trigonal Mg2SSe (P3m1), +1% uniaxial strain along [0001] / PBE0@PBE / calculated band gap: 4.46 eV
rhombohedral bismuth iron oxide / HSE06 / calculated smallest direct gap: 3.181 eV / largest spin moment on one atom: 4.111 μB [experiment: ordered moment = 3.75 μB (R3c, for Fe)]
hexagonal MoZrS4 (P-6m2) / PBE+D3(BJ) / energy of formation: -1.15 eV per atom
trigonal TaMo3S5Se3 (P3m1), +2% biaxial strain in the (0001) plane / r²SCAN+D3(BJ) / lattice constant a: 3.323 Å / lattice constant c: 24.89 Å / density: 6.040 g/cm³ / mean distance to the nearest neighbour: 2.477 Å / shortest distance from S to its first shell of neighbours: 2.429 Å / longest distance from S to its first shell of neighbours: 2.472 Å
V4AlC3 MAX phase, +1.5% biaxial strain in the (0001) plane / PBE / strain normal to the (0001) plane: -0.904 %
tetragonal Cd2ZnS3 (I-4m2), +3% uniaxial strain along [100] / LDA / hole mass (harmonic mean over directions): 0.321 m_e / energy relative to the unstrained cell: 3.891 meV/atom / uniaxial stress, positive in tension: 1.882 GPa
trigonal InScAl2N4 (P3m1), at 9 GPa / r2SCAN (remark: without LO-TO splitting) / top optical phonon: 817 cm⁻¹
TlTaO4 (Cmc21), +0.8% biaxial strain in the (001) plane / PBE / longest distance from Tl to its first shell of neighbours: 2.489 Å / strain normal to the (001) plane: -0.437 %
hexagonal ZrCo6Ge3Si3 (P-6m2), +1.6% biaxial strain in the (0001) plane / r2SCAN / lattice constant a: 5.023 Å / lattice constant c: 7.536 Å / density: 7.532 g/cm³ / mean distance to the nearest neighbour: 2.374 Å / shortest distance from Ge to its first shell of neighbours: 2.353 Å / longest distance from Ge to its first shell of neighbours: 2.417 Å
tetragonal Sr2CoMnO5 (P4/mmm) / revPBE / net moment: 0.67 μB per atom
trigonal HgZnS2 (P3m1), +2.25% shear strain between [1-100] and [11-20] / HSE06@PBE / calculated band gap: 1.22 eV
caesium bismuth bromide perovskite, +4.5% uniaxial strain along [1-100] / r2SCAN / mean electronic relative permittivity: 3.619 / long-wavelength refractive index (mean over directions): 1.902
rhombohedral Mg2HfSiO6 (R3) / SevenNet-0+D3(BJ) (machine-learned potential) / lowest optical phonon at the zone centre (negative if imaginary): 168.6 cm⁻¹
monoclinic SiGeO4 (P21) / PBE / calculated smallest direct gap: 4.301 eV
rhombohedral CoNi3Al4 (R-3m), +3% biaxial strain in the (0001) plane / CHGNet 0.3.0 (machine-learned potential) / volume: 12.3 Å³ per atom
Bi3SbTe6 (R3m) / HSE03 / calculated smallest direct gap: 0.554 eV
cubic Ba2PbSnO6 (Fm-3m), at 6 GPa / MACE-MPA-0 (machine-learned potential) / lowest optical phonon at the zone centre (negative if imaginary): -110.3 cm⁻¹
cubic Li5PO (F-43m) / r2SCAN / mean electron mass: 0.23 electron masses
trigonal MgSn2O3 (P3m1), on the lattice of MgZn2O3 / PBE / mean distance to the nearest neighbour: 1.978 Å / mean distance from the Sn site to its 4 nearest neighbours: 2.133 Å
orthorhombic ZrMoO6 (Pmm2), -1% biaxial strain in the (100) plane / PBEsol / longest distance from Mo to its first shell of neighbours: 1.947 Å / strain normal to the (100) plane: 0.184 %
cubic LiRhPtBi (F-43m), at 3 GPa / PBEsol / volume: 16.0 Å³ per atom
cubic thallium lead triiodide (Pm-3m) / MS2 / hole mass (harmonic mean over directions): 0.108 m_e / shear modulus (Hill average): 6.35 GPa / Young's modulus (Hill average): 17.01 GPa / elastic constant C11: 44.65 GPa / elastic constant C12: 4.00 GPa
tetragonal TiInN2 (P4/mmm) / RPBE / energy of formation: -0.41 eV per atom
rhombohedral SrCaSTe (R3m), +2% uniaxial strain along [0001], other dimensions held / HSE06@PBE / calculated band gap: 2.42 eV
monoclinic NiVSbO6 (Cc) / SevenNet-l3i5 (machine-learned potential) (remark: not the ground state) / lowest optical phonon at the zone centre (negative if imaginary): 65.53 cm⁻¹
Sr2HfRuO6 (P4/mcc) / SevenNet-0 (machine-learned potential) / highest zone-centre vibration of the computed cell: 785.5 cm⁻¹ / energy relative to the I4/m order: 11.87 meV/atom
trigonal elemental selenium (P3121), +2% biaxial strain in the (0001) plane, other dimensions held / PBE+D3(BJ) (remark: without LO-TO splitting) / top optical phonon: 204 cm⁻¹ [experiment: unstrained Se (P3221): highest zone-centre phonon = 237 cm⁻¹ (Raman-active A1 mode)]
trigonal TiSiC2 (P3m1), +1% biaxial strain in the (0001) plane / PET-OMat-S (machine-learned potential) / energy relative to the unstrained cell: 2.137 meV/atom / mean in-plane stress, positive in tension: 2.821 GPa
orthorhombic MgZn3O4 (Amm2) / rigid-ion Morse (force field) / volume: 11.8 Å³ per atom
rhombohedral Na2Mn3NbO8 (R-3m) / PBEsol (remark: not the ground state) / energy of formation: -1.90 eV per atom
monoclinic Ge5Si9 (Cm), +2.4% shear strain between [001] and [010] / PW91 / mean electron mass: 0.25 electron masses
trigonal In3GaTeSe3 (P3m1), +2.4% biaxial strain in the (0001) plane / PET-OMat-S+D3(BJ) (machine-learned potential) / energy relative to the unstrained cell: 7.670 meV/atom / mean in-plane stress, positive in tension: 1.651 GPa